Within rMS-RPBEl, Hf3SnO2 [No. 12] is found to have an average DOS within approximately ±0.4 eV of the Fermi level of 0.378 states/eV per atom.

Mg2Hg3SeTe4 [Immm] was studied in vdW-DF2 (remark: doubtful: it includes the strain energy of another functional's geometry), where its enthalpy of formation equals -0.20 eV per atom.

Within PET-OMat-S (machine-learned potential), Fe3Mn2 [I4/mmm] is found to have a G_VRH of 80.02 GPa, a VRH-averaged elastic modulus E of 208.7 GPa, a single-crystal elastic constant C11 of 248.1 GPa, a single-crystal elastic constant C12 of 144.4 GPa, a single-crystal elastic constant C13 of 146.3 GPa and a single-crystal elastic constant C33 of 228.6 GPa.

gamma-Nb4N3 [No. 139] (ε_[110] = +0.75%, uniaxial) was studied in r²SCAN, where its average transverse strain equals -0.204 %.

Be5Fe [F-43m] (-3% uniaxial strain along [001]) was studied in TM, where its magnetic moment per atom equals 0.25 μ_B/atom.

Within r2SCAN-L, TiRhCu2 [No. 139] (ε_[100] = -3%, uniaxial) is found to have an average DOS within approximately ±0.2 eV of the Fermi level of 0.422 states/eV per atom and a mean Fermi speed of 3.713 10⁵ m/s.

Mn7Ni [No. 47] (+1.5% equibiaxial strain in (001)) was studied in PBEsol (remark: doubtful), where its mean atomic volume equals 10.7 Å³ per atom.

Within r²SCAN, V2AlB2 [No. 65] (at the lattice parameters of Mn2AlB2) is found to have a magnetic moment per atom of 0.24 μ_B/atom.

Within HSE06, wurtzite GaAs [P63mc] (+1.5% biaxial strain in the (11-20) plane) is found to have an electron effective mass of 0.06 m0. As measured, unstrained GaAs (phase not stated) has an electron mass of 0.067 m_e (zone centre).

Within r²SCAN, Cu7PtAu [Imm2] (+2.4% biaxial strain in the (100) plane) is found to have a mean atomic volume of 13.0 Å³ per atom.

PdF2 [No. 225] was studied in r²SCAN, where its mean atomic volume equals 12.2 Å³ per atom. Experiment gives PdF2 (P42/mnm) a volume of 13.87 Å³/atom (diffraction).

Within PBEsol, NbNiAs [No. 189] is found to have a mean atomic volume of 13.9 Å³ per atom.

La2Mn4RhB4 [No. 69] was studied in AM05, where its magnetic moment per atom equals 0.50 μ_B/atom.

Within r2SCANh, ZrSiO4 [No. 166] is found to have a theoretical E_g of 2.73 eV. When ZrSiO4 (phase not stated) is measured, the band gap is 6.5 eV (approximate).

YAl6BN8 [No. 156] was studied in HSE06, where its calculated density equals 3.641 g/cm^3, its average nearest-neighbour interatomic distance equals 1.850 Å, its a-axis length equals 3.117 Å, its c equals 20.25 Å and its avg. NN distance at the Y site (4 neighbors) equals 2.147 Å.

WTi5ZrN7 [R3m] was studied in PBEsol, where its calculated density equals 7.471 g/cm^3, its average nearest-neighbour interatomic distance equals 2.119 Å, its a-axis length equals 3.009 Å, its c equals 52.10 Å and its avg. NN distance at the W site (6 neighbors) equals 2.150 Å.